First-principles data

Formula, Space group, Case, Functional, Remark, Result, observed
AlAs₃Ga₃P, "Amm2, #38", "biaxially strained by +1.5% in the (001) plane, cell otherwise fixed", DFT-r2SCAN, -, total energy per atom referenced to zero strain 5.291 meV/atom; mean in-plane stress σ_∥ (positive = tensile) 2.469 GPa, -
zinc orthostannate, "Imma, #74", -, PET-OMAD-S (machine-learned potential), -, V/N 11.7 Å^3/atom, -
Cd₂MgS₆Zn₃, "P3m1, #156", -, mBEEF, -, m_h* (harmonic average over directions) 0.667 mₑ, -
Au₃Bi₂CsKNa, "R3m, #160", -, DFT-HSE06, -, heat of formation -0.39 eV atom⁻¹, -
Co₃Ge₄IrLa₄, "I-42m, #121", -, PET-OMat-S (machine-learned potential), -, heat of formation -0.65 eV atom⁻¹, -
Ag3SO4F, P-43m, at 16 GPa, DFT-PBEsol, without LO-TO splitting, top zone-centre optical mode 1098 cm-1, -
Hg₂Se₄TeZn₃, "R3m, #160", (0001) in-plane biaxial strain of -0.5%, DFT-r2SCAN, -, unit-cell edge length a 4.188 Å; c 52.11 Å; mass density 6.551 g/cc; ⟨d_NN⟩ 2.535 Å; distance from mercury to the closest atom in its first coordination shell 2.636 Å; first-shell Hg bond distance (max.) 2.652 Å, -
Br₂FY, "Immm, #71", -, HSE06+D3(BJ), -, V/N 27.6 Å^3/atom, -
B1 indium(III) nitride, -, +1% uniaxial strain parallel to [111], DFT-r2SCAN, without LO-TO splitting, top zone-centre optical mode 276 cm-1, "InN (F-43m): highest zone-centre phonon 457 cm⁻¹ (film, Raman scattering)"
FeRuScTi, "F-43m, #216", -, AM05, -, heat of formation -0.39 eV atom⁻¹, -
B₂MoRe, "Amm2, #38", -, PET-OMat-S (machine-learned potential), -, heat of formation -0.30 eV atom⁻¹, -
ordered Sc₀.₇₅In₀.₂₅N, "Cmmm, #65", -, HSE03, -, calculated E_gap 1.64 eV, -
CsFH₂Mg, "P4/mmm, #123", -, PET-MAD-S 1.6+D3(BJ) (machine-learned potential), -, stiffness matrix element C44 49.88 GPa; Voigt-Reuss-Hill Poisson ratio ν_VRH 0.189; longitudinal acoustic velocity (polycrystalline average) 4.868 km/s; transverse elastic wave velocity in the polycrystal 3.013 km/s; Debye characteristic temperature from elastic data 402.7 K, -
HfTa3CN3, Pm-3m, on the lattice of HfZr3CN3, r2SCAN-L, -, "near-Fermi-level density of states (DOS, window half-width ≈ 0.2 eV) 0.472 states/eV per atom", -
PbS₂Zn, "Pmn2₁, #31", at p = 2 GPa, r2SCAN+rVV10, -, first-shell S bond distance (max.) 2.992 Å; ΔV/V -6.805 %, -
BaBi₂Na₂Sr, "P-4m2, #115", -, HISS, -, K_0 23 GPa, -
O₈SnSrV₂, "P-3m1, #164", -, DFT-r2SCAN, -, lowest zone-center optical phonon frequency (negative if imaginary) -44.75 cm-1; average ε_∞ 3.434; orientationally averaged refractive index in the long-wavelength limit 1.853; optical birefringence (extraordinary minus ordinary) -0.064, -
RbKAgP, P21/m, -, DFT-PBEsol, -, conduction-band effective mass 0.34 mₑ, -
Ca2Rh3Ni, R-3m, -, DFT-PBEsol, -, heat of formation -0.35 eV atom⁻¹, -
Li₂P₂Zr, "P-3m1, #164", -, DFT-PBEsol, -, "near-Fermi-level density of states (DOS, window half-width ≈ 0.2 eV) 0.110 states/eV per atom; arithmetic mean of the Voigt and Reuss shear moduli 49.79 GPa; modulus of elasticity (Hill average) 120.7 GPa; stiffness matrix element C11 145.4 GPa; stiffness matrix element C12 39.93 GPa; stiffness matrix element C13 37.57 GPa", -
CoCr₂, "Fd-3m, #227", -, DFT-PBEsol, -, V/N 11.1 Å^3/atom, -
Co₂MoNb₂Ta, "Fmm2, #42", -, DFT-r2SCAN, -, intrinsic resistivity at 300 K 63.7 μΩ-cm, -
Fe₃VZr₂, "R-3m, #166", at p = 4 GPa, DFT-r2SCAN, doubtful, unit-cell edge length a 5.045 Å; c 12.16 Å; mass density 7.452 g/cc; ⟨d_NN⟩ 2.639 Å; distance from iron to the closest atom in its first coordination shell 2.495 Å; first-shell Fe bond distance (max.) 2.943 Å, -
LaTi₃, "P-6m2, #187", -, rev-vdW-DF2, doubtful, mean magnitude of the group velocity on the Fermi surface 2.294 10⁵ m/s, -